First-principles data

Formula  Symmetry  Case  Functional  Remark  Result  experimental value
Al3Si7C8N2  P-4m2  -  r2SCAN meta-GGA  -  heat of formation -0.48 eV per atom  -
Ge  P43212  -  r2SCAN meta-GGA  -  cell volume per atom 20.9 Å³ per atom  volume 20.45 Å³/atom (diffraction)
Mg10(CN2)9BrCl  P-3m1  -  r2SCAN+rVV10  -  heat of formation -0.86 eV per atom  -
RbScHf2Te6  P-31m  -  r2SCAN+rVV10  -  heat of formation -1.17 eV per atom  -
Pd3Ga7  Im-3m  -  r2SCAN meta-GGA  -  compression modulus 108 GPa  -
CrZr2VN4(001)  Imma  -  r2SCAN meta-GGA  -  surface formation energy 1.37 J m⁻²  -
InZr3N2(10-12)  P63/mmc  -  r2SCAN meta-GGA  -  surface formation energy 1.65 J m⁻²  -
RbAl4Sb3Te2  P-4m2  -  r2SCAN+rVV10  -  average surface energy of the equilibrium crystal shape 0.56 J m⁻²; percentage of total facet area from the dominant form in the equilibrium morphology 39 %; flatness of the minimum-surface-energy crystal shape 1.76; elongation of the equilibrium morphology 1; ECS sphericity 0.89; 5 nm particle formation energy -0.357 eV per atom  -
wadeite-type K2TiSi3O9(10-11)  -  -  r2SCAN meta-GGA  -  surface formation energy 0.97 J m⁻²  -
CuV3O9(100)  C2/c  on: anion  r2SCAN meta-GGA  -  ΔE_H* (anion site) -2.47 eV  -
PbO2  I4/m  -  HSE06 hybrid DFT  -  net spin moment 0.00 Bohr magnetons per atom  -
YRhSn  P-62m  -  r2SCAN meta-GGA  -  density 8.21 g/cc; signed distance to the hull of all other phases (positive above) -52 meV atom⁻¹; atomisation energy per atom 5.23 eV per atom; DOS at the Fermi level 0.59 per eV per atom  -
YHf2NbC2N2  R-3m  -  r2SCAN meta-GGA  -  cell volume per atom 12.4 Å³ per atom  -
CdSnO3  R3c  -  an optimally tuned hybrid (PBE-based)  -  tuned short-range exact-exchange mixing parameter 23.2 %; spread Ω of the Wannier function used in the optimal tuning 0.99 Å²  -
Ga2S3  Imm2  -  r2SCAN+rVV10  -  shear modulus μ 11 GPa; E 28 GPa  -
TlAlS2  C2/c  -  HSE06 hybrid DFT  -  calculated E_g 2.53 eV  -
Cs2Cu2SnO4  C2/c  -  r2SCAN meta-GGA  -  calculated E_g 2.08 eV  -
LiCoGa2(111)  Fm-3m  -  r2SCAN+rVV10  -  surface formation energy 1.31 J m⁻²  -
Pb2HfO6  Pbcn  -  r2SCAN+rVV10  -  heat of formation -1.96 eV per atom  -
Mg5Pd6Si(010)  Cmmm  -  r2SCAN meta-GGA  on (010), with the saddle 0.22 eV below the gas  r²SCAN barrier height E_b for dissociative chemisorption of gaseous H2S 0.00 eV  -
RbYU2O8  R-3m  -  r2SCAN meta-GGA  -  heat of formation -3.34 eV per atom  -
Hg4Be3SnTe8(111)  P-4  -  r2SCAN+rVV10  -  surface formation energy 0.23 J m⁻²  -
CuBe3AlO5(01-18)  R3m  -  DFT (PBEsol)  -  surface formation energy 1.56 J m⁻²  -
TiTa4C5  R-3m  -  r2SCAN meta-GGA  -  compression modulus 322 GPa  -
CuAlGe2P4  I-4  -  r2SCAN meta-GGA  -  cell volume per atom 19.4 Å³ per atom  -
MnCoSi2  P21  -  r2SCAN meta-GGA  -  net spin moment 0.51 Bohr magnetons per atom  -
MgZn2O3(11-20)  P61  -  r2SCAN meta-GGA  -  surface formation energy 1.23 J m⁻²  -
wolframite InNbO4  -  -  r2SCAN meta-GGA  -  heat of formation -2.52 eV per atom  -
Si3Te2O12  R-3  -  r2SCAN meta-GGA  -  E_ST (hole) 0.81 eV; position of the hole polaron level relative to the valence band edge 2.18 eV; STH level depth on oxygen 2.18 eV  -
Ni4Zn3Ga  I4/mmm  (101) surface  RPBE  relaxed again to a volume 9% larger than its try's  ΔE_H (RPBE) -0.40 eV; CH3 adsorption energy using the revised PBE functional of Hammer, Hansen and Nørskov 1.17 eV; difference in adsorption energy (H minus CH3) calculated with the RPBE functional -1.57 eV  -
Cu3Be2B3Te8  P2221  -  a fit to the RPA's screening (on r2SCAN's bands)  -  reciprocal screening length 1.24 Å⁻¹  -
Li5AgMo2Te3Se4  P312  -  r2SCAN+rVV10  -  net spin moment 0.00 Bohr magnetons per atom  -